Simulation summary

With PET-OMat-S (machine-learned potential), we obtain for InPtRhMn (F-43m) a formation energy of -0.4 eV per atom.
Calculations on GaV4C2P (P-6m2) with PET-OMAD-S (machine-learned potential) yield a volume of 11 Å³ per atom.
Calculations on BaAs2InS4 (I222) with PET-OMat-S (machine-learned potential) yield a volume of 25 Å³ per atom.
Calculations on AlCoIrTi (F-43m) (at 16 GPa) with PBEsol+DMFT yield a largest lasting moment of a d shell in the paramagnet of 0.613 μB, a largest instantaneous moment of a d shell of 1.547 μB and a mass enhancement of the quasiparticles of 1.968.
Calculations on ZnAl6SnN8 (P-42m) with DFT (LDA) yield a computed band gap of 2.2 eV.
With DFT-PBEsol, we obtain for CoSn2 (Fm-3m) (-0.5% biaxial strain in the (001) plane) a volume of 19 Å³ per atom. In experiments on unstrained CoSn2 (I4/mcm), the volume is 18.42 Å³/atom (diffraction).
With DFT-r2SCAN, we obtain for KBr2 (R-3m) a lowest optical phonon at the zone centre (negative if imaginary) of 27.11 cm⁻¹, a mean electronic relative permittivity of 3.110, a long-wavelength refractive index (mean over directions) of 1.764 and a birefringence (extraordinary less ordinary index) of 0.888.
With PBEsol+SOC, we obtain for Co4Ir (R-3m) a net magnetic moment of 1.4 μB per atom.
With DFT-PBEsol, we obtain for Zn2Pb4Se3Te3 (Cm) (in the Pb4Cd2Se3Te3 lattice) (remark: without LO-TO splitting) a highest zone-center phonon frequency of 211 cm⁻¹.
With BEEF-vdW, we obtain for tricalcium silicate (Ca3SiO5) (P-43m) a shear modulus (Hill average) of 38.84 GPa, a Young's modulus (Hill average) of 102.7 GPa, an elastic constant C11 of 128.9 GPa, an elastic constant C12 of 79.40 GPa and an elastic constant C44 of 52.51 GPa. Experiment gives Ca3SiO5 (phase not stated) a Young's modulus of 135 GPa.
With optB88-vdW, we obtain for GaGeSb2 (R-3m) a volume of 26 Å³ per atom.
Calculations on Ag2CuSr3As3 (R32) (-1% (10-10) biaxial strain) with PET-OMAD-S (machine-learned potential) yield an energy relative to the unstrained cell of 1.784 meV/atom and a mean in-plane stress, positive in tension of -1.184 GPa.